{"formula": "vanadium chloride VCl2", "sg": "C2/m", "xc": "rVV10", "net magnetic moment [μB per atom]": 0.0}
{"formula": "barium calcium vanadium oxide BaCaVO4", "sg": "I4mm", "xc": "r2SCAN+rVV10", "net magnetic moment [μB per atom]": 0.1}
{"formula": "filled skutterudite LaCo4P12", "xc": "GGA-PBE", "net magnetic moment [μB per atom]": 0.0}
{"formula": "Al-Nb-Mo-Co compound AlNb2Mo3Co7", "sg": "R3m", "xc": "GGA-PBE", "net magnetic moment [μB per atom]": 0.1}
{"formula": "pyrophanite (MnTiO3)", "case": "ε_biax = -4.5% in the (0001) plane", "xc": "HSE", "net magnetic moment [μB per atom]": 0.0}
{"formula": "cadmium manganese telluride CdMnTe2", "sg": "Cm", "xc": "HSE", "net magnetic moment [μB per atom]": 0.0}
{"formula": "manganese cobalt gallium silicide Mn3Co6Ga2Si", "sg": "I4/mmm", "xc": "PW91", "net magnetic moment [μB per atom]": 1.1}
{"formula": "Ni-Fe compound NiFe", "sg": "P4/nmm", "case": "ε_biax = -1% in the (110) plane", "xc": "vdW-DF", "net magnetic moment [μB per atom]": 1.6, "measured": "unstrained NiFe (alloy, Fm-3m): saturation moment per atom 1.64 μB (magnetic induction)"}